DFT results

## TaB12 (Fm-3m)
PET-OMat-S (machine-learned potential) results
mean atomic volume: 7.6 A^3/atom

## Sr2ZrAu3Sb4 (P-4m2)
HSE06 hybrid DFT results
mean atomic volume: 26.1 A^3/atom

## Ti4CN3 (Cmmm)
GFN1-xTB (tight binding) results
mean atomic volume: 9.4 A^3/atom

## PtTi (R-3m)
PET-OMAD-S (machine-learned potential) results
mean atomic volume: 15.2 A^3/atom
experiment: PtTi (Pm-3m): volume 16.26 Å³/atom (diffraction)

## LuGeNO2 (Imma)
SevenNet-l3i5+D3(BJ) (machine-learned potential) results
mean atomic volume: 10.6 A^3/atom

## Mg3Cd2Zn3O8 (Cm), at 12 GPa
DFT (PBEsol) results
mean atomic volume: 11.9 A^3/atom

## AsCl3 (arsenic(III) chloride) (R-3)
MACE-MPA-0+D3(BJ) (machine-learned potential) results
mean atomic volume: 33.1 A^3/atom

## Y3Sc3Ta2O14 (C2)
DFT (PBEsol) results
mean atomic volume: 12.3 A^3/atom

## HfZrN2 (C2/m)
PET-OMAD-S (machine-learned potential) results
mean atomic volume: 11.6 A^3/atom

## InGa3PSb3 (Amm2)
DFT (PBEsol) results
mean atomic volume: 27.7 A^3/atom

## 211 MAX phase vanadium aluminum carbide
SevenNet-l3i5 (machine-learned potential) results
mean atomic volume: 12.1 A^3/atom

## Ta5Mn4Ir (P4/mmm), +1.2% uniaxial strain along [110]
r2SCAN meta-GGA results
mean atomic volume: 14.6 A^3/atom